Cs2MoBr5I in I4mm by DFT-HSE06 (remark: doubtful: the run may have ended in a false, metastable or unconverged electronic or spin state) -> largest spin moment on one atom 1.865 μB
Bi2 Ge2 S5 in P-3m1, no. 164 by rev-vdW-DF2 -> volume 23.4 Å³ per atom
Cr1 Na1 S2 in P-3m1, no. 164 by DFT-r2SCAN -> energy of formation -1.28 eV per atom
inverse Heusler Mn2CoGe, -2.25% biaxial strain in the (001) plane, other dimensions held by DFT-PBEsol -> density of states within about 0.2 eV of the Fermi level 0.800 states/eV per atom, mean Fermi velocity 1.266 10⁵ m/s, spin polarisation near the Fermi level 96.97 %, largest spin moment on one atom 2.524 μB, magnetocrystalline anisotropy (positive for an easy axis) 0.018 meV/atom, magnetocrystalline anisotropy per volume (positive for an easy axis) 0.262 MJ/m³
Au2 Cr2 O7 in C2/m, no. 12 by DFT-r2SCAN -> energy of formation -1.08 eV per atom
Ag2 Al3 Co1 in P3m1, no. 156 by PBEsol+SOC -> largest spin moment on one atom 0.932 μB, largest orbital moment on one atom, in size 0.083 μB
Ag2 O6 P1 V1 in C2/m, no. 12 by DFT-r2SCAN -> volume 12.2 Å³ per atom [expt.: volume = 12.33 Å³/atom (diffraction)]
C5 Nb1 Si3 Ti1 in P3m1, no. 156 by DFT (LDA) -> density of states within about 0.2 eV of the Fermi level 0.320 states/eV per atom
Au2 Se2 Si1 Te2 Zn1 in C2, no. 5 by DFT-HSE06 -> mean electron mass 0.19 electron masses
Au1 Br2 Cl1 Na2 Rb2 in P2/m, no. 10 by DFT-r2SCAN -> computed band gap 2.80 eV
Al1 Ni4 Pt3 in Pmm2, no. 25 by DFT-PBEsol -> energy of formation -0.26 eV per atom
Fe1 Ir3 Mn4 in I4/mmm, no. 139 by DFT-PBEsol -> volume 12.8 Å³ per atom